{"formula": "monoclinic W₂Mo₂Se₇Te", "sg": "Cm", "case": "bismuth at the tellurium position, 1 out of 4", "xc": "DFT (PBEsol)", "remark": "doubtful: the moment doesn't fit the electron count, so bands are partly filled on this k-mesh", "total spin moment per cell [μB]": 0.742, "largest single-site spin moment (m_max) [μB]": 0.157}
{"formula": "MgSiN2", "sg": "P3m1", "xc": "HSE06@PBE", "calculated Eg (direct) [eV]": 2.864, "experiment": "MgSiN2 (Pna21): smallest direct gap 6.35 eV (film, optical transmittance)"}
{"formula": "CsBaI3", "sg": "Pnma", "case": "(100) surface, 9.1 Å film", "xc": "HSE06@PBE", "calculated Eg (direct) [eV]": 4.622}
{"formula": "trigonal MgCdZnTe₃(11-20) surface", "sg": "P3m1", "case": "6.8 Å slab", "xc": "DFT (PBE)", "ionisation energy [eV]": 5.43}
{"formula": "trigonal Pb₃C₂Ge", "sg": "P3m1", "case": "boron at the carbon position (site 2 of 2), x_B = 25%", "xc": "r2SCAN meta-GGA", "mean density of states in a window of roughly ±0.4 eV centred on EF [states/eV per atom]": 0.222}
{"formula": "hexagonal NbTiS₄", "sg": "P-6m2", "case": "neutral titanium on the niobium site, 24-atom cell, μi = μi(pure element)", "xc": "MACE-MPA-0 (machine-learned potential)", "remark": "doubtful: it includes the strain energy of another functional's geometry", "ΔEf [eV]": -0.34}
{"formula": "monoclinic Pd₃Pt₂NiSi₃", "sg": "Pm", "xc": "DFT (PBEsol)", "mean density of states in a window of roughly ±0.4 eV centred on EF [states/eV per atom]": 0.235}
{"formula": "trigonal Li₂F(11-20) surface", "sg": "P-3m1", "case": "4.3 Å slab", "xc": "DFT (PBEsol)", "mean density of states in a window of roughly ±0.2 eV centred on EF [states/eV per atom]": 0.243}
{"formula": "tetragonal SnCuO₂", "sg": "P4mm", "case": "2D form, thickness of 3 layers", "xc": "DFT-LDA", "remark": "doubtful", "work function φ [eV]": 5.40}
{"formula": "dhcp aluminum", "case": "lead on a lattice site (site 2 of 2), 1 out of 36", "xc": "PBE+rVV10L", "mean density of states in a window of roughly ±0.4 eV centred on EF [states/eV per atom]": 0.409}
{"formula": "orthorhombic Al₂In₂AsSb₃", "sg": "Amm2", "xc": "PBEsol+D3", "remark": "doubtful: it includes the strain energy of another functional's geometry", "E_form [eV atom⁻¹]": -0.12}
{"formula": "MgGeN2", "sg": "R3m", "case": "neutral N interstitial, 28-atom cell", "xc": "PBEsol+D3", "total spin moment per cell [μB]": 1, "largest single-site spin moment (m_max) [μB]": 0.143}
{"formula": "tetragonal zinc(II) oxide (ZnO)", "sg": "P4₂/mnm", "case": "neutral oxygen vacancy, Zn-rich limit, 32-atom supercell", "xc": "DFT (PBEsol)", "remark": "doubtful: it includes the strain energy of another functional's geometry", "ΔEf [eV]": 1.16}
{"formula": "monoclinic Li₄Sc₂TaNbS₈", "sg": "C2/m", "xc": "WC", "remark": "doubtful: it includes the strain energy of another functional's geometry", "formation energy referenced to the P2/m phases of Li₂ScTaS₄ and Li₂ScNbS₄ [meV atom⁻¹]": -1.464}
{"formula": "NaBiZr2O6", "sg": "C2/m", "xc": "SevenNet-l3i5 (machine-learned potential)", "Debye temperature (elastic) [K]": 306.8}
{"formula": "monoclinic BiSb₃Se₄Te₂", "sg": "Pm", "case": "2D form, thickness of 2 layers", "xc": "r2SCAN meta-GGA", "ionisation energy [eV]": 5.34}